Compound & Symmetry & Theory & V/N [A^3/atom] & measured \\
\hline
Co2B & I4/mcm & r²SCAN-L & 8.7 & volume 8.85 Å³/atom (diffraction) \\
SrAl2O4 & P21 & vdW-DF-cx & 13.7 & volume 13.71 Å³/atom (diffraction) \\
wolframite-type NiWO4 & - & LDA & 10.0 & volume 10.65 Å³/atom (diffraction) \\
Pd2TiIn & Fm-3m & optB88-vdW & 16.7 & - \\
β-Na2S2 & - & PET-OMATPES (a learned potential that was trained on r²SCAN), at its own relaxed structure and not DFT's & 21.9 & Na2S2 (R-3m): volume 26.23 Å³/atom (diffraction) \\
Fe3Si & Fm-3m & r²SCANh & 11.3 & volume 11.24 Å³/atom (diffraction) \\
Fe2Ge3 & P-4c2 & LAK & 15.1 & - \\
Ba2In2Se5 & Pbca & PBE & 32.3 & volume 30.57 Å³/atom (diffraction) \\
CaC2 & I4/mmm & revTPSS & 15.9 & CaC2 (P-1): volume 16.32 Å³/atom (diffraction) \\
ZnSc2S4 & Fd-3m & HSE06+D3 & 20.0 & - \\
tetragonal Mo5Si3 & I4/mcm & PET-OMATPES (a learned potential that was trained on r²SCAN), at its own relaxed structure and not DFT's & 14.2 & volume 14.17 Å³/atom (diffraction) \\
BaTm2ZnO5 & Pnma & PBE & 13.7 & volume 13.57 Å³/atom (diffraction) \\
red bronze KMo3O9 & C2/m & PBEsol & 13.9 & volume 13.59 Å³/atom (diffraction) \\
UAl3 & Pm-3m & MACE-MPA-0 (a learned potential that was trained on PBE), at its own relaxed structure and not DFT's & 19.2 & volume 19.23 Å³/atom (diffraction) \\
calomel (HgCl) & - & PBEsol & 27.1 & volume 27.35 Å³/atom (diffraction) \\
CuAl2O4 & Fd-3m & LDA & 9.1 & volume 9.40 Å³/atom (diffraction) \\
YAu3 & Pmmn & MACE-MPA-0 (a learned potential that was trained on PBE), at its own relaxed structure and not DFT's & 20.3 & - \\
A15 Nb3Au & - & HSE06 & 17.6 & volume 17.66 Å³/atom (diffraction) \\
empressite (AgTe) & - & MS2 & 24.8 & volume 25.74 Å³/atom (diffraction) \\
Tl2Hg3Se4 & C2/c & HSE06+D3 & 26.6 & volume 27.26 Å³/atom (293 K, diffraction) \\
rocksalt AgF & Fm-3m & r²SCAN-L & 15.1 & volume 14.89 Å³/atom (diffraction) \\
orthorhombic As2O5 & - & B3LYP & 12.6 & volume 12.07 Å³/atom (diffraction) \\
cadmium ferrite (CdFe2O4) & - & B3LYP & 12.1 & - \\
L12 TaRh3 & Pm-3m & SCAN & 14.2 & volume 14.38 Å³/atom (diffraction) \\